{"compound": "trigonal Ru2Ni", "space_group": "P-3m1", "method": "PET-OMat-S (machine-learned potential)", "remark": "without LO-TO splitting", "maximum zone-center phonon frequency (no LO-TO splitting) [cm⁻¹]": 240}
{"compound": "pyrite-type ruthenium ditelluride", "method": "DFT (LDA)", "remark": "without LO-TO splitting", "maximum zone-center phonon frequency (no LO-TO splitting) [cm⁻¹]": 238, "experimental value": "highest zone-centre phonon = 247 cm⁻¹ (single crystal, 80 K, far-infrared reflectance peak)"}
{"compound": "hexagonal Ba2LiAuAs2", "space_group": "P-6m2", "system": "(10-10)-plane biaxial strain: -1%", "method": "DFT-PBEsol", "remark": "without LO-TO splitting", "maximum zone-center phonon frequency (no LO-TO splitting) [cm⁻¹]": 362}
{"compound": "zinc-blende BP", "space_group": "F-43m", "system": "+1% uniaxial strain along [110]", "method": "DFT-PBEsol", "remark": "without LO-TO splitting", "maximum zone-center phonon frequency (no LO-TO splitting) [cm⁻¹]": 809, "experimental value": "unstrained BP (zinc blende, F-43m): highest zone-centre phonon = 794 cm⁻¹ (300 K, Raman scattering)"}